Simulation summary

Ga4N3P in P3m1 | DFT-r2SCAN | average volume per atom 13.4 Å³ per atom
Co₂Pd in #15 | DFT-PBE | calculated band-gap energy 0.00 eV
SnCdSSe, sheet, -0.8% biaxial strain in its plane | PET-OMat-S (machine-learned potential) | strain energy Es 0.441 meV/atom | mean in-plane 2D stress (positive = tensile) -0.185 N/m
CuTe, 2D form, +1% in-plane biaxial strain | DFT-PBEsol | work function φ 4.49 eV
W₂RbO₆ in #227, biaxial ε∥ = -0.8%, (001) plane | DFT (LDA) | density 6.867 g cm⁻³ | mean NN distance 2.052 Å | shortest center-to-vertex distance in the O coordination polyhedron 1.907 Å | d_max from O to its first coordination shell 1.915 Å | out-of-plane strain ε⊥ for the (001) orientation 0.584 %
ZnFe₃Na₄As₄ in #25, under uniaxial strain of +1% in the [100] direction | TPSS | net magnetization 0.69 μ_B/atom
MoReS₂Se₂ in #156 | r2SCAN+rVV10 | density of electronic states g(E) within roughly 0.2 eV on either side of the Fermi level 0.473 states/eV per atom
MnMgO₃ in #148 | DFT-PBE (remark: doubtful) | directionally averaged hole effective mass (harmonic mean) 3.853 m_0
SiO2 in P6222, +1% biaxial strain in the (10-10) plane | DFT-PBE | average volume per atom 14.1 Å³ per atom; vs measured: unstrained SiO2 (P6222): volume 13.23 Å³/atom (diffraction)
Ni₄Ti₄GeSi₃ in #6, pressure: 16 GPa | MACE-MPA-0 (machine-learned potential) | average volume per atom 12.4 Å³ per atom
Ru₂HfN₃ in #164 | SCAN | density of electronic states g(E) within roughly 0.2 eV on either side of the Fermi level 0.570 states/eV per atom
NiNaCs₂F₆ in #225 | DFT-PBEsol (remark: without LO-TO splitting) | highest-frequency Γ mode without LO–TO splitting 470 cm⁻¹
PtHfSe₄ in #10, biaxial ε∥ = -1.6%, (100) plane | optB88-vdW | calculated band-gap energy 0.00 eV
HgCdSe₂ in #115, (001) biaxial strain, ε∥ = +1%, ε⊥ = 0 | SevenNet-l3i5+D3(BJ) (machine-learned potential) (remark: without LO-TO splitting) | highest-frequency Γ mode without LO–TO splitting 177 cm⁻¹
B2 AlIr in #221 | DFT-r2SCAN | E_f -1.06 eV atom⁻¹; vs measured: formation enthalpy -185 kJ/mol (give or take 0.018, by direct synthesis calorimetry)
SnNBr, 2D form | HSE06@PBE | calculated band-gap energy 2.20 eV